Computed values

Q: What does r2SCAN+U give for W2FeYO8 (No. 2) (remark: the magnetic order is undecided)?
A: The net spin moment is 0.25 μB per atom.

Task: estimate the DFT (r2SCAN) result for IrBiO4 (No. 14) (remark: the magnetic order is undecided).
Answer: net spin moment 0.00 μB per atom

Task: estimate the DFT (r2SCAN) result for Gd2CoSn4 (Amm2) (remark: the magnetic order is undecided).
Answer: net spin moment 0.00 μB per atom

Task: estimate the r2SCAN+rVV10 result for BaKP3O9 (No. 2).
Answer: net spin moment 0.00 μB per atom

Task: estimate the DFT (r2SCAN) result for LiCaFeN2 (P21/c).
Answer: net spin moment 0.00 μB per atom

Q: What does DFT (r2SCAN) give for Co2MgSc3 (No. 123)?
A: The net spin moment is 0.18 μB per atom.

Task: estimate the DFT (r2SCAN) result for GaCuHf (No. 194).
Answer: net spin moment 0.00 μB per atom

Q: What does DFT (r2SCAN) give for Al3Fe7 (No. 12)?
A: The net spin moment is 1.72 μB per atom.

In the lab, SnRhCoMn (F-43m) shows a saturation moment per atom of 1.208 μB (5 K, SQUID magnetometry).
Task: estimate the DFT (r2SCAN) result for quaternary Heusler SnRhCoMn.
Answer: net spin moment 1.29 μB per atom

Q: What does DFT (r2SCAN) give for Ca3BN3 (No. 123)?
A: The net spin moment is 0.00 μB per atom.

Task: estimate the DFT (r2SCAN) result for Fe3MnGe8 (No. 123).
Answer: net spin moment 0.00 μB per atom

Task: estimate the DFT (r2SCAN) result for murdochite-type MnMg6O8.
Answer: net spin moment 0.00 μB per atom

Q: What does DFT (r2SCAN) give for Co2YSi (No. 63)?
A: The net spin moment is 0.00 μB per atom.

Q: What does r2SCAN+rVV10 give for GaNiSr2 (No. 160)?
A: The net spin moment is 0.00 μB per atom.

Q: What does r2SCAN+rVV10 give for NaRhO2 (P63/mmc)?
A: The net spin moment is 0.00 μB per atom.

Q: What does r2SCAN+U give for MnSe2O5 (C2/c)?
A: The net spin moment is 0.00 μB per atom.

Q: What does BEEF-vdW give for IrZr4 (No. 87)?
A: The net spin moment is 0.00 μB per atom.

Q: What does DFT (r2SCAN) give for ZrPdSn (F-43m)?
A: The net spin moment is 0.00 μB per atom.

Task: estimate the DFT (r2SCAN) result for Ba6N3Br2F (P-3m1).
Answer: net spin moment 0.00 μB per atom

Q: What does DFT (r2SCAN) give for Cu4Ni2Sr3P6 (No. 71)?
A: The net spin moment is 0.00 μB per atom.

Q: What does DFT (r2SCAN) give for Nb5N6 (No. 193)?
A: The net spin moment is 0.00 μB per atom.

Task: estimate the DFT (r2SCAN) result for Mn4ZrHf (No. 186).
Answer: net spin moment 0.00 μB per atom

Task: estimate the DFT (r2SCAN) result for H-phase AlTi2C.
Answer: net spin moment 0.00 μB per atom

Task: estimate the hybrid DFT (HSE06) result for Zn2SeS (P-4m2).
Answer: net spin moment 0.00 μB per atom

Task: estimate the DFT (r2SCAN) result for Na2MoO4 (Fd-3m).
Answer: net spin moment 0.00 μB per atom

Q: What does r2SCANh give for TiNi4GeO8 (No. 216)?
A: The net spin moment is 0.00 μB per atom.

Q: What does DFT (r2SCAN) give for LiSiBO4 (No. 82)?
A: The net spin moment is 0.00 μB per atom.

Task: estimate the DFT (PBEsol) result for Co3Ta3C (No. 227).
Answer: net spin moment 0.17 μB per atom

Q: What does DFT (r2SCAN) give for LiPtAl2 (Fm-3m)?
A: The net spin moment is 0.00 μB per atom.

Task: estimate the PBE0 result for LiMnO2 (Pmmn).
Answer: net spin moment 0.00 μB per atom

Task: estimate the DFT (r2SCAN) result for perovskite potassium zinc fluoride (No. 221).
Answer: net spin moment 0.00 μB per atom

Q: What does HSE06+D3 give for AgAlTe2 (I-42d)?
A: The net spin moment is 0.00 μB per atom.